Formula  Space group  Case  Method  Remark  Result  measured
W₄SeS₇  #8  -3.6% equibiaxial strain in (100)  PBE+D3(BJ)  -  hole mass (harmonic mean over directions) 0.862 m_e; energy relative to the unstrained cell 46.17 meV/atom; mean in-plane stress, positive in tension -12.15 GPa  -
LiAuCl₂ (lithium gold chloride)  #166  -  SevenNet-0 (machine-learned potential)  -  formation energy -0.8 eV per atom  -
Sr₂HfTiO₆ (strontium hafnium titanium oxide)  #124  -  GGA-PBE  -  mean electron effective mass 0.83 electron masses  -
MgZn₂O₃ (magnesium zinc oxide)  #8  -  GGA-PBE  -  energy relative to the Imm2 order 0.664 meV/atom  -
TlAlPAs  #156  -  GGA-PBEsol  doubtful  shear modulus (Hill average) 27.70 GPa; Young's modulus (Hill average) 72.52 GPa; elastic constant C11 100.6 GPa; elastic constant C12 50.17 GPa; elastic constant C13 34.96 GPa; elastic constant C33 129.7 GPa  -
RhCoAs (rhodium cobalt arsenide)  #62  +3.6% uniaxial deformation along [010]  GGA-PBE  -  lattice constant a 5.861 Å; lattice constant b 3.924 Å; lattice constant c 6.949 Å; density 9.842 g/cm³; mean distance to the nearest neighbour 2.343 Å; shortest distance from As to its first shell of neighbours 2.290 Å  RhCoAs (Pnma): a = 5.918, b = 3.746, c = 7.029 Å (diffraction, on the paper's own axes)
Sn₂Si₄C₃Ge₃  #8  +1.2% equibiaxial strain in (010)  r²SCAN  -  volume 17 Å³ per atom  -
Heusler TiRu₂Al  #225  -  GGA-PBEsol  -  density of states within about 0.2 eV of the Fermi level 0.878 states/eV per atom; mean Fermi velocity 3.383 10⁵ m/s; shear modulus (Hill average) 100.5 GPa; Young's modulus (Hill average) 263.0 GPa; elastic constant C11 359.6 GPa; elastic constant C12 163.0 GPa  -
Pu2C3-type yttrium sesquicarbide  -  -  LAK  -  density of states within about 0.4 eV of the Fermi level 0.317 states/eV per atom  -
Sn₃Se₅S  -  two-dimensional (2D) nanosheet, under an in-plane biaxial strain of +1%  GGA-PBEsol  -  mean distance to the nearest neighbour 2.665 Å; height between the outermost atoms 3.167 Å; shortest distance from Sn to its first shell of neighbours 2.604 Å; longest distance from Sn to its first shell of neighbours 2.724 Å  -
Cs₆ZnSnTe₆ (cesium zinc tin telluride)  #8  -  PBE0@PBE  -  calculated smallest direct gap 2.647 eV  -
SnSi₃O₈  #5  -3.6% equibiaxial strain in (001)  GGA-PBEsol  -  hole mass (harmonic mean over directions) 3.323 m_e; energy relative to the unstrained cell 5.244 meV/atom; mean in-plane stress, positive in tension -1.194 GPa  -
intermetallic LaPdCu₄  #160  12 GPa  GGA-PBE  -  density of states within about 0.2 eV of the Fermi level 0.469 states/eV per atom  -
WMoSe₄ (tungsten molybdenum selenide)  #187  -  PBE+D3(BJ)  without LO-TO splitting  highest zone-center phonon frequency 349 cm⁻¹  -
MoSSe  #186  +1.6% equibiaxial strain in (0001)  LDA (VWN)  -  calculated smallest direct gap 1.431 eV  -
intermetallic RhAgCu₄  #8  -  PET-OMat-S (machine-learned potential)  -  lowest optical phonon at the zone centre (negative if imaginary) 114.9 cm⁻¹  -
KTlBr₂ (potassium thallium bromide)  #164  -  GGA-PBEsol  -  elastic Debye temperature 123.7 K  -
Mg3ZnO4  Cmmm  -1.6% uniaxial strain along [010]  PET-OMat-S (machine-learned potential)  -  lowest optical phonon at the zone centre (negative if imaginary) 138.6 cm⁻¹  -
Mn2HgGe  Pmmm  -  GGA-PBE  -  lattice constant a 2.885 Å; lattice constant b 3.417 Å; lattice constant c 6.413 Å; density 10.06 g/cm³; mean distance to the nearest neighbour 2.680 Å  -
Zr₂AuCuSi₄ (zirconium gold copper silicide)  #115  -  PET-MAD-S 1.6 (machine-learned potential)  -  formation energy -0.5 eV per atom  -
BiSbGa₂Te₆  #6  -0.75% uniaxial deformation along [010]  PBE+D3(BJ)  -  longest distance from Te to its first shell of neighbours 3.177 Å; mean transverse strain 0.250 %  -
intermetallic MgAg₂  #71  -  EAM (force field)  doubtful: it relaxed to a cell whose proportions differ from the given one's by over 8%  volume 19 Å³ per atom  -
In₃AlO₆ (indium aluminum oxide)  #8  -  GGA-PBEsol  -  density 6.393 g/cm³; mean distance to the nearest neighbour 1.992 Å; lattice constant a 11.77 Å; lattice constant b 3.196 Å; lattice constant c 6.663 Å; β of the conventional cell 104.4 °  -
Pb₂CGe  #31  -  PBE+D3  -  calculated band gap 0.0 eV  -